Li3AlAs2Mo2O14 in P-1, +1.2% uniaxial strain along [001] / SevenNet-0+D3(BJ) (machine-learned potential) / V/N: 11.4 Å^3/atom [lab value: unstrained Li3AlAs2Mo2O14 (P-1): volume 11.31 Å³/atom (298 K, diffraction)]
Sn3N4 in P6_3/m, at 20 GPa, started as P63 / DFT-PBEsol / enthalpy relative to the P63/m phase: -135.6 meV/atom
trirutile Ta2ZnO6 / MACE-MPA-0 (machine-learned potential) / bulk modulus K: 182 GPa
ZnTlY3P4 in P-43m / SevenNet-0 (machine-learned potential) / bulk modulus K: 43 GPa
Mg6Se5Te in R3 / PET-OMAD-S (machine-learned potential) / V/N: 27.2 Å^3/atom
RbHClF in Ima2 / DFT-PBEsol / formation energy: -1.84 eV/atom
Ta2LaNaO7 in P4/mmm / DFT-PBEsol / calculated energy band gap: 2.16 eV
AlGa2Sb3 in P3m1, +1% biaxial strain in the (10-10) plane / PET-MAD-S 1.6 (machine-learned potential) / V/N: 29.6 Å^3/atom
AlTa8ZrC6 in P-6m2, -1.6% biaxial strain in the (0001) plane / DFT-PBEsol / V/N: 12.8 Å^3/atom
Cu3NbSe2S2 in Cmm2 / DFT (r2SCAN) / reciprocal of the direction-averaged inverse hole effective mass: 0.678 mₑ
Ta2HfC3 in C2/m / DFT (LDA) / calculated energy band gap: 0.00 eV
Al2GaP3 in P3m1 / LDA (VWN) / calculated energy band gap: 1.43 eV
Ag2SeBr6 in Fm-3m / DFT-PBE / density ρ: 4.818 g/cm3 / mean nearest-neighbor separation: 2.801 angstrom / a-axis lattice constant: 10.22 angstrom / mean distance between the silver site and the 12 closest atoms: 3.613 angstrom
B2NP in Cm, -0.75% biaxial strain in the (001) plane / GFN1-xTB (tight binding) (remark: doubtful) / average electron effective mass: 1.75 mₑ
cubic SrTiO3 in Pm-3m, +2.4% biaxial strain in the (110) plane, other dimensions held / PET-OMAD-S (machine-learned potential) (remark: without LO-TO splitting) / highest phonon wavenumber at q = 0 (without LO–TO splitting): 490 1/cm [lab value: unstrained SrTiO3 (cubic perovskite, Pm-3m): highest zone-centre phonon 546 cm⁻¹ (earlier experimental reports)]
MgCdSSe in Pmm2 / DFT-PBE / V/N: 26.3 Å^3/atom
TiRu2Nb in Fm-3m / DFT-PBEsol / V/N: 14.8 Å^3/atom
NaCsSe in P4/nmm / DFT-PBEsol / min. optical phonon freq. at Γ (imag. as negative): 48.69 1/cm / direction-averaged optical dielectric constant: 4.250 / long-wavelength refractive index n_∞ averaged over polarisation directions: 2.062 / birefringence n_∥ − n_⊥ relative to the optic axis: -0.008
CuMgSe2 in P3m1 / DFT-PBE / a-axis lattice constant: 4.039 angstrom / c: 6.779 angstrom / density ρ: 4.262 g/cm3 / mean nearest-neighbor separation: 2.462 angstrom / shortest center-to-vertex distance in the Se coordination polyhedron: 2.435 angstrom / maximum distance from Se to its first-shell neighbors: 2.623 angstrom
GaRb3P2 in C2/c / DFT-PBE / average distance from the Rb site to the atoms in its nearest-neighbour shell: 3.505 angstrom
Ni11Fe4Mn in Cm, +2.4% biaxial strain in the (010) plane / DFT-PBE / magnetization M: 1.33 Bohr magnetons per atom
B2 MgAg / DFT-PBEsol (remark: without LO-TO splitting) / highest phonon wavenumber at q = 0 (without LO–TO splitting): 210 1/cm
TiO2 in P4_2/nmc / hybrid DFT (HSE06) / calculated smallest valence-to-conduction band gap at the same k-point: 4.068 eV [lab value: TiO2 (anatase, I41/amd): smallest direct gap 3.5 eV]
Zn2GeSiN4 in P21 / DFT-PBEsol / calculated energy band gap: 2.68 eV
WSnO5 in I4mm / DFT (r2SCAN) (remark: doubtful: it includes the strain energy of another functional's geometry) / formation energy: -1.84 eV/atom
Ba2FeTaO6 in P4/mmm, -3% biaxial strain in the (001) plane, other dimensions held / vdW-DF-cx (remark: not the ground state) / magnetization M: 0.38 Bohr magnetons per atom
BiTeCl, 2D slab, -0.8% uniaxial strain along a shortest lattice vector / DFT-PBEsol (remark: without LO-TO splitting) / highest phonon wavenumber at q = 0 (without LO–TO splitting): 194 1/cm
Y3Sc2InSb6 in P3m1 / DFT-PBEsol / elastic stiffness c33: 89.80 GPa / elastic stiffness c44: 37.17 GPa / Voigt-Reuss-Hill Poisson ratio ν_VRH: 0.309 / polycrystalline P-wave velocity: 4.086 km/s / speed of sound (shear waves, polycrystal): 2.150 km/s / elastic Debye temperature θ_D: 238.2 K
HfPbO3 in R3m, on the lattice of PbTiO3 / DFT-PBE / mean nearest-neighbor separation: 2.081 angstrom / mean distance between the hafnium site and the 3 closest atoms: 1.975 angstrom
AlGa4As5 in Cm, -2% uniaxial strain along [010] / DFT-PBE / V/N: 23.6 Å^3/atom
TlNb2VO8 in C2/c / PBE+U / formation energy: -2.54 eV/atom
hcp Cu, +1.6% biaxial strain in the (0001) plane / DFT-PBEsol / density of states within about 0.2 eV of the Fermi energy: 0.320 states/eV per atom / average band velocity magnitude at E_F: 9.987 10⁵ m/s / total energy per atom referenced to zero strain: 5.049 meV/atom